1. Pb$_3$Hf$_2$TiO$_9$ (P3m1, #156): PBEsol calculated minimum direct band gap 2.811 eV
2. tetragonal H$_4$NBr, +1.5% [100] uniaxial strain: HSE06+D3 calculated minimum direct band gap 5.628 eV, strain-induced change in total energy 0.060 meV/atom, stress along the uniaxial loading direction (positive for tension) 0.303 GPa
3. Cu$_2$HgGeS$_2$Te$_2$ (C2, #5): HSE06 calculated minimum direct band gap 0.752 eV, hole eff. mass (directional harmonic avg.) 0.213 m_0
4. CsSrGaCl6 (P312): N12-SX calculated minimum direct band gap 5.228 eV
5. Ca2MgPAs (Cmc21), +1.6% biaxial strain in the (010) plane: DD-PBE0 calculated minimum direct band gap 2.248 eV
6. RbLiTiF$_6$ (P312, #149): GW (G0W0@PBEsol) calculated minimum direct band gap 9.611 eV
7. r-BN, under 4.5 GPa: rev-vdW-DF2 calculated minimum direct band gap 4.720 eV; vs expt.: BN (hexagonal (h-BN), P63/mmc): smallest direct gap 6.4 eV (film, 300 K, photocurrent spectroscopy)
8. Zr$_3$GeO$_8$ (I$\bar{4}$2m, #121), +2% biaxial strain in (110), no Poisson relaxation: HSE06 calculated minimum direct band gap 5.791 eV